1. Cu1 P1 S3 (#136), at 4 GPa: hybrid DFT (HSE06) V/N 19.2 Å3/atom
2. La2InCu (Fm-3m): BEEF-vdW lowest zone-center optical phonon frequency (negative if imaginary) 32.91 cm^-1
3. Al5 Nb1 Ru1 Ti1 (#123): DFT (LDA) (remark: doubtful: it includes the strain energy of another functional's geometry) E_form -0.34 eV per atom
4. Au1 Cu1 Ta1 (#187): DFT (PBEsol) Debye temperature (elastic) 303.6 K
5. B4PAs2Sb (Pmm2), +0.5% biaxial strain in the (100) plane: SCAN+rVV10 theoretical electronic band gap 0.76 eV
6. Ag2 Y1 (#139): PET-OMAD-S (machine-learned potential) V/N 20.5 Å3/atom
7. WHf3S8 (P-6m2): r²SCAN-L theoretical electronic band gap 0.00 eV
8. nickel nitride (Ni3N) (#187), on the lattice of Mn3N: PET-OMat-S (machine-learned potential) (remark: without LO-TO splitting) maximum zone-center phonon frequency (no LO-TO splitting) 553 cm^-1
9. tetragonal strontium molybdate: DFT (PBEsol) theoretical electronic band gap 3.69 eV
10. Ge1 Mo1 Ti1 (#59): DFT (r2SCAN) density of states N(E) averaged over approximately EF ± 0.2 eV 0.575 states/eV per atom
11. Fe2Pd4CuPt (Cmmm): DFT (PBEsol) (remark: without LO-TO splitting) maximum zone-center phonon frequency (no LO-TO splitting) 249 cm^-1
12. Cd1 O6 Si1 Zn3 (#160): DFT (r2SCAN) average electron effective mass 0.21 mₑ
13. Al3 As1 In1 N3 (#6), at 16 GPa: DFT (r2SCAN) cell parameter a 5.224 angstrom, lattice parameter b 3.275 angstrom, lattice parameter c 5.981 angstrom, theoretical density 5.075 g/cm3, mean nearest-neighbour distance 1.936 angstrom, shortest In–neighbor distance in the first coordination shell 2.133 angstrom
14. Br6 In1 Mn1 V1 (#149): DFT (PBEsol) Debye temperature (elastic) 153.1 K
15. ScSnTe (P4/nmm), -0.5% biaxial strain in the (001) plane: hybrid DFT (HSE06) V/N 24.9 Å3/atom
16. As1 Ga2 In3 Sb4 (#160), -1.5% uniaxial strain along [0001]: HISS+SOC theoretical electronic band gap 0.27 eV
17. Ba2 O6 Ru1 Tl1 (#225): optB88-vdW (remark: not the ground state) theoretical electronic band gap 0.00 eV
18. BiInSb2Te6 (Imm2): optB86b-vdW (remark: doubtful) density of states N(E) averaged over approximately EF ± 0.2 eV 0.460 states/eV per atom
19. Ge3 Si5 V2 W2 (#99): DFT (LDA) E_form -0.32 eV per atom
20. Li4PbSb2 (R-3m): SCAN+rVV10 (remark: doubtful: the cell isn't fully relaxed) theoretical electronic band gap 0.79 eV
21. F6 Hg1 Na3 (#146): optPBE-vdW E_form -2.24 eV per atom
22. Al1 Bi1 Te3 (#11), on the lattice of BiSbTe3: hybrid DFT (HSE06) theoretical electronic band gap 0.89 eV
23. indium(III) arsenate (InAsO4) (#88): r²SCANh V/N 10.8 Å3/atom
24. cadmium diarsenide (CdAs2) (#96): DFT (r2SCAN) (remark: doubtful: the k-mesh, or the interpolation on it, may be too coarse) ε(0) 12.7; vs experiment: CdAs2 (I4122): static permittivity 17 (in the basal plane, 295 K, far-infrared reflectivity)